| compound | space group | case | method | remark | result | measured |
|---|---|---|---|---|---|---|
| AlGaN2 | P4/mmm | +1% [110] uniaxial strain | PBE+D3(BJ) | - | lowest optical phonon at the zone centre (negative if imaginary) 212.7 cm⁻¹; mean electronic relative permittivity 6.529 | Al0.5Ga0.5N (alloy, P63mc): electronic permittivity 4.4 (film, in the basal plane, infrared ellipsometry) |
| Ge3N16Si9 | P1 | biaxial ε_∥ = -0.5%, (100) plane | DFT (PBE) | - | lowest optical phonon at the zone centre (negative if imaginary) 150.9 cm⁻¹; mean electronic relative permittivity 4.501; long-wavelength refractive index (mean over directions) 2.122 | - |
| AlB3N4 | Pmm2 | under an applied pressure of 1.5 GPa | MACE-MPA-0+D3(BJ) (machine-learned potential) | - | lowest optical phonon at the zone centre (negative if imaginary) -243.8 cm⁻¹ | - |
| Al3CuNiRu | Cmcm | - | DFT (PBEsol) | - | lowest optical phonon at the zone centre (negative if imaginary) -63.85 cm⁻¹ | - |
| HgTe2Zn | P-4m2 | - | PBE+D4 | - | lowest optical phonon at the zone centre (negative if imaginary) -98.39 cm⁻¹ | - |
| Na2NbO6Ta | R-3 | - | DFT (PBE) | - | lowest optical phonon at the zone centre (negative if imaginary) -128.7 cm⁻¹ | - |
| AlBi2Ga | P3m1 | constrained to the GaAlSb2 lattice | PET-OMat-S (machine-learned potential) | - | lowest optical phonon at the zone centre (negative if imaginary) 19.34 cm⁻¹ | - |
| Si3Sn2 | R-3m | - | PET-OMat-S (machine-learned potential) | - | lowest optical phonon at the zone centre (negative if imaginary) 26.49 cm⁻¹ | - |
| AlGaSb2 | R3m | biaxial ε_∥ = +0.5%, (0001) plane | DFT (PBE) | - | lowest optical phonon at the zone centre (negative if imaginary) 45.78 cm⁻¹ | - |
| N2NbTa | P-6 | - | DFT (PBEsol) | - | lowest optical phonon at the zone centre (negative if imaginary) 152.0 cm⁻¹ | - |
| ZnN2H4S | P21 | - | PET-OMAD-S (machine-learned potential) | - | lowest optical phonon at the zone centre (negative if imaginary) 74.57 cm⁻¹ | - |
| indium monosulfide (InS) | - | isolated sheet, uniaxial strain ε_xx = +1.5%, x ∥ shortest lattice vector | PET-OMAD-S (machine-learned potential) | - | lowest optical phonon at the zone centre (negative if imaginary) 32.95 cm⁻¹ | - |
| Si2Mo2CN | Cmmm | - | MACE-MPA-0 (machine-learned potential) | doubtful: it relaxed to a cell whose proportions differ from the given one's by over 8% | lowest optical phonon at the zone centre (negative if imaginary) -341.5 cm⁻¹ | - |
| O2PbSTi | P4/mmm | - | PET-OMat-S (machine-learned potential) | - | lowest optical phonon at the zone centre (negative if imaginary) -336.3 cm⁻¹ | - |
| F3Li2Na | P2/m | - | PET-MAD-S 1.6 (machine-learned potential) | - | lowest optical phonon at the zone centre (negative if imaginary) -49.28 cm⁻¹ | - |
| LaB2 | P6/mmm | +3% biaxial strain in the (11-20) plane | optB88-vdW | - | lowest optical phonon at the zone centre (negative if imaginary) 256.6 cm⁻¹ | - |
| ClH2Li2Sb | Pm | - | PET-OMat-S (machine-learned potential) | - | lowest optical phonon at the zone centre (negative if imaginary) -1212 cm⁻¹ | - |
| BLaTi3 | Pm-3m | - | DFT (LDA) | - | lowest optical phonon at the zone centre (negative if imaginary) -105.7 cm⁻¹ | - |
| BiLiO2 | R-3m | - | SevenNet-l3i5 (machine-learned potential) | - | lowest optical phonon at the zone centre (negative if imaginary) -136.0 cm⁻¹ | - |
| Pb2GeSi | C2/m | - | DFT (PBE) | - | lowest optical phonon at the zone centre (negative if imaginary) 13.03 cm⁻¹ | - |
| rock-salt LaAs | Fm-3m | +0.5% uniaxial strain along [110] | MACE-MPA-0 (machine-learned potential) | - | lowest optical phonon at the zone centre (negative if imaginary) 118.1 cm⁻¹ | - |
| C3NbTa2 | P-6 | - | revPBE | - | lowest optical phonon at the zone centre (negative if imaginary) 88.79 cm⁻¹ | - |
| vanadium disulfide (VS2) | - | isolated sheet | DFT (PBEsol) | - | lowest optical phonon at the zone centre (negative if imaginary) 207.3 cm⁻¹ | - |
| HgSe3Te3Zn5 | P3m1 | - | DFT (PBEsol) | - | lowest optical phonon at the zone centre (negative if imaginary) 18.61 cm⁻¹ | - |
| InN2Sc | R-3m | biaxial ε_∥ = +3%, (11-20) plane | DFT (PBE) | - | lowest optical phonon at the zone centre (negative if imaginary) 88.79 cm⁻¹ | - |
| In2AlGaN3As | Cm | - | DFT (r2SCAN) | - | lowest optical phonon at the zone centre (negative if imaginary) 57.21 cm⁻¹ | - |
| tin disulfide (SnS2) | - | isolated sheet | DFT (PBEsol) | - | lowest optical phonon at the zone centre (negative if imaginary) 193.8 cm⁻¹ | - |
| CdO4Sn2Zn | Amm2 | - | MACE-MPA-0 (machine-learned potential) | - | lowest optical phonon at the zone centre (negative if imaginary) -62.14 cm⁻¹ | - |
| TiNb3O8 | P2/m | - | PET-OMat-S (machine-learned potential) | - | lowest optical phonon at the zone centre (negative if imaginary) 88.55 cm⁻¹ | - |
| 4H-gold | - | - | PET-OMat-S (machine-learned potential) | - | lowest optical phonon at the zone centre (negative if imaginary) 20.68 cm⁻¹ | - |
| Ge3Sn | P63mc | biaxial ε_∥ = +1%, (0001) plane | DFT (PBE) | - | lowest optical phonon at the zone centre (negative if imaginary) 37.66 cm⁻¹ | - |
| Zr3TiSe8 | Pmm2 | - | MACE-MPA-0 (machine-learned potential) | doubtful: it relaxed to a cell whose proportions differ from the given one's by over 8% | lowest optical phonon at the zone centre (negative if imaginary) -32.60 cm⁻¹ | - |